Calculated properties

With PBE, we obtain for Zr6FeZn2 (space group P-62m) a volume of 19.8 Å³/atom.

Calculations on BaSi2S5 (space group P-421c) with r²SCAN yield a volume of 31.8 Å³/atom.

With PBE, we obtain for CsTl4F5 (space group I4/mmm) a volume of 25.1 Å³/atom.

Calculations on Pt4Cu3Si (space group Im-3m) with r²SCAN yield a volume of 13.4 Å³/atom.

Calculations on Mn3Pt2Sn2 (space group I-42d) with r²SCAN yield a volume of 17.9 Å³/atom.

With HSEsol, we obtain for chalcopyrite AgInS2 (space group I-42d) a volume of 23.9 Å³/atom. Experiment gives it a volume of 24.16 Å³/atom (diffraction).

With r2SCAN+D4, we obtain for As5N2S8Cl5 (space group P1) a volume of 25.8 Å³/atom.

Calculations on Yb2AsI (space group P63/mmc) with r²SCAN yield a volume of 29.1 Å³/atom.

Calculations on Rb2CuTaS4 (space group Fddd) with HSE06 yield a volume of 29.4 Å³/atom. Experimentally, it has a volume of 28.19 Å³/atom (diffraction).

With r²SCAN, we obtain for LuAuIn (space group P-62m) (treated as non-magnetic) a volume of 21.8 Å³/atom.

With r2SCAN+U, we obtain for CrV2O6 (space group Pc) a volume of 9.9 Å³/atom.

With r2SCAN+U, we obtain for MnO (space group P1) a volume of 15.2 Å³/atom. In the lab, MnO (Fm-3m) shows a volume of 10.99 Å³/atom (diffraction).

Calculations on Ba2NCl (space group R-3m) with r²SCAN yield a volume of 27.8 Å³/atom.

With r2SCAN+U, we obtain for AgNiO2 (space group P21/c) a volume of 11.4 Å³/atom. In experiments on AgNiO2 (R-3m), the volume is 11.45 Å³/atom (diffraction).

Calculations on MgTi3Ru2Pt2 (space group P4/nmm) with PBE yield a volume of 15.2 Å³/atom.

Calculations on Ni7In2Si8O26 (space group P1) with r2SCAN+U yield a volume of 10.2 Å³/atom.